Computed values

La4Pt3Cu (Pm); DFT-r2SCAN; reflectivity for light of wavelength 450 nm 41 %; reflectivity for light of wavelength 550 nm 46 %; reflectivity for light of wavelength 633 nm 49 %; reflectivity for light of wavelength 650 nm 50 %
LiAgIn2Se4 (I-4); r2SCAN+rVV10; conduction-band density-of-states effective mass 0.16 m_0; NC (300 K) 1.6e+18 cm⁻³; CB1–CB2 separation 1.77 eV; hole effective mass mp* 0.99 m_0; density of states effective mass of holes 2.1 m_0; effective valence band density of states (300 K) 7.6e+19 cm⁻³
KIn2Sn2Br7 (Imm2); r2SCAN+rVV10; calculated smallest valence-to-conduction band separation at the same k-point 1.72 eV; calculated band gap including spin-orbit coupling 1.54 eV
CaCdSnF6 (P312); DFT-r2SCAN; E_above_hull 127 meV per atom; E_coh 4.22 eV/atom; crystallographic density Dx 4.36 g/cm3; ΔEf with SOC -2.920 eV/atom
Na2ZnSbH (P2_1/m); DFT-r2SCAN; non-SOC r2SCAN band gap 1.77 eV
Ba5ZrN4F2 (Amm2); DFT-r2SCAN; ΔHf -1.79 eV/atom
o'-P2O5; r2SCAN+rVV10; cell volume per atom 11.3 A^3/atom; vs measured: volume 11.50 Å³/atom (233 K, diffraction)
C9H8N3O5SV (P2_1/m); r2SCAN+rVV10; me* (⊥ ab) 1.0 m_0; electron effective mass along b 3.4 m_0; a-axis electron effective mass 25 m_0
K2CdNpSe4 (P2/m); DFT-HSE06; calculated smallest valence-to-conduction band separation at the same k-point 2.03 eV
LaPdGe3 (P2/m); DFT-r2SCAN; 5d-projected electron count per La site in the occupied bands 2.1; EF-referenced center of mass of the occupied La 5d partial DOS -2.52 eV; 4f-projected electron count per La site in the occupied bands 0.2; EF-referenced center of mass of the occupied La 4f partial DOS -1.83 eV; 4d-projected electron count per Pd site in the occupied bands 9.2; EF-referenced center of mass of the occupied Pd 4d partial DOS -3.85 eV
Rb3Tl4Cl8 (C2/m); DFT-HSE06; calculated smallest valence-to-conduction band separation at the same k-point 1.02 eV; calculated band gap including spin-orbit coupling 0.95 eV
YMg5Ni (Cmcm); DFT-r2SCAN; ΔHf -0.13 eV/atom
NiAu3Zn6 (P2_1/m); DFT-r2SCAN; ρλ along the worst axis 16.2 ×10⁻¹⁶ Ω m²
La4As3F (Cmmm); r2SCAN+rVV10; principal component of the electric field gradient at the fluorine site 0.55 ×10²¹ V/m²; ηQ(F) 0.36
Y2Ni3Al (P6_3/mmc); DFT-r2SCAN; cell volume per atom 16.2 A^3/atom
KAcTiS4 (P2_1/m); r2SCAN+rVV10; calculated bandgap energy 2.50 eV